Computed values

YSc4N5 (space group Immm), (010)-oriented surface, 4.6 Å film | revTPSS | ionisation energy 3.15 eV
Sc3In2N5 (space group C2/m), (100)-oriented surface, 4.6 Å film | PBEsol | mean nearest-neighbour distance 2.120 Å | separation of the film's two opposite outermost atomic planes 3.505 Å | shortest interatomic distance 2.036 Å
Ga3P2As (space group P3m1), (11-20) surface, 5.8 Å film | PBEsol | ionisation energy 5.26 eV
Nb2W4Ta (space group Fmm2) | PBE | average volume per atom 16.9 Å³ per atom
WMoO6 (space group Pmn2_1), isolated sheet, 2 layers | rVV10 | ionisation energy 8.85 eV
β-silicon nitride, C replacing N (site 1 of 2), 1 in 16 | r2SCAN (remark: doubtful: it includes the strain energy of another functional's geometry) | energy of substitution 3.56 eV
InBP2 (space group R3m) | PBEsol | length of lattice vector a 3.629 Å | unit-cell edge length c 18.80 Å
NbSTe (space group R3m), isolated sheet, 3 layers | PBE+D3(BJ) | cleavage energy 0.69 J m-2
SnPbSSe (space group R3m), neutral Pb-on-S antisite, 28-atom cell, from the pure elements | LDA (remark: doubtful: it includes the strain energy of another functional's geometry) | formation enthalpy 2.79 eV
ZB gallium arsenide, (110)-oriented surface, 22.0 Å film | HSE06@PBE | ionisation energy 5.24 eV [experimental value: ionisation energy = 5.47 eV ((110) face)]
YInAl2N4 (space group R3m), (11-20)-oriented surface, 4.7 Å film | PBE (remark: doubtful: it includes the strain energy of another functional's geometry) | surface energy per unit area 1.10 J m-2
Mo2S2SeTe (space group Cm) | LDA | calculated minimum direct band gap 1.206 eV